First-principles data

Q: What does AM05 give for tetragonal WHfSi (I4mm)?
A: The atomic volume is 16 A^3/atom.

Task: estimate the r²SCAN result for zinc-blende SnGe (under biaxial strain of -1.5% in the (001) plane).
Answer: ρ_calc 5.623 g/cm³, avg. NN distance rNN 2.638 angstrom, shortest Sn–X distance (X in the first shell) 2.638 angstrom, longest Sn bond length in the first coordination shell 2.638 angstrom and out-of-plane strain normal to (001) 1.259 %

Task: estimate the LDA result for baddeleyite-type HfO₂.
Answer: calculated minimum direct energy gap 4.009 eV
Experimentally, it has a smallest direct gap of 5.61 eV (monoclinic, powder, 300 K, diffuse reflectance).

Task: estimate the HSE06@PBE result for trigonal SrMg₂N₂ (P-3m1).
Answer: calculated electronic band gap 3.0 eV

Q: What does PBE+D3 give for infinite-layer CaCuO₂ (pressure: 5 GPa)?
A: The calculated electronic band gap is 0.0 eV.
In the lab, CaCuO2 (P4/mmm) at ambient pressure shows a band gap of 1.5 eV.

Task: estimate the PBEsol result for rock-salt BaS (under biaxial strain of -0.75% in the (111) plane).
Answer: atomic volume 32 A^3/atom
In the lab, unstrained BaS (Fm-3m) shows a volume of 32.58 Å³/atom (diffraction).

Task: estimate the GW (G₀W₀@PBE) result for cubic BN (F-43m) (under biaxial strain of +0.5% in the (111) plane).
Answer: calculated electronic band gap 6.0 eV
Experimentally, unstrained BN (zincblende, F-43m) has a band gap of 6.4 eV (300 K).

Task: estimate the PET-OMAD-S (machine-learned potential) result for rhombohedral AgAl (R-3m).
Answer: arithmetic mean of the Voigt and Reuss shear moduli 31.59 GPa, E_VRH 85.49 GPa, single-crystal elastic constant C11 129.0 GPa, single-crystal elastic constant C12 77.60 GPa, single-crystal elastic constant C13 71.26 GPa and single-crystal elastic constant C33 181.6 GPa

Task: estimate the PBE result for cubic TaAl (Pm-3m).
Answer: density of states N(E) averaged over approximately EF ± 0.2 eV 0.934 states/eV per atom

Q: What does PET-MAD-S 1.6 (machine-learned potential) give for tetragonal MoH₂ (I4/mmm) (at the lattice parameters of TiH₂) (remark: doubtful: it relaxed to a cell whose proportions differ from the given one's by over 8%)?
A: The incompressibility is 185 GPa.

Q: What does SevenNet-l3i5 (machine-learned potential) give for 2H-SiC (P63mc) (+1% biaxial strain in the (0001) plane)?
A: The atomic volume is 11 A^3/atom.
In the lab, unstrained SiC (P63mc) shows a volume of 10.34 Å³/atom (diffraction).

Q: What does PBEsol give for tetragonal HfNbC₂ (P4/mmm) (at the lattice parameters of TaNbC₂)?
A: The avg. NN distance rNN is 2.216 angstrom and the avg. NN distance at the Hf site (6 neighbors) is 2.222 angstrom.

Q: What does r²SCAN+SOC give for tetragonal Hf₂ZrTiN₄ (I4/mmm) (remark: doubtful: it includes the strain energy of another functional's geometry)?
A: The heat of formation is -1.9 eV per atom.

Q: What does PBEsol on HSE06 bands with spin–orbit coupling give for CdTe?
A: The orientation-averaged electron mobility at 300 K is 1283 cm²/Vs and the μh (300 K, directional average) is 101.4 cm²/Vs.
In the lab, CdTe (F-43m) shows an electron mobility of 1050 cm²/(V s) (295 K) and a hole mobility of 100 cm²/(V s) (zinc blende, approximate).

Task: estimate the PBEsol result for In2GaN3 (P-3m1) (remark: without LO-TO splitting).
Answer: highest optical phonon frequency at Γ 558 cm^-1

Task: estimate the r²SCAN result for tetragonal B₂NAs (P-4m2) (+1.5% [110] uniaxial strain).
Answer: a-axis length 3.009 angstrom, lattice constant c 4.269 angstrom, ρ_calc 4.750 g/cm³, avg. NN distance rNN 1.790 angstrom, shortest As–X distance (X in the first shell) 1.980 angstrom and longest As bond length in the first coordination shell 1.980 angstrom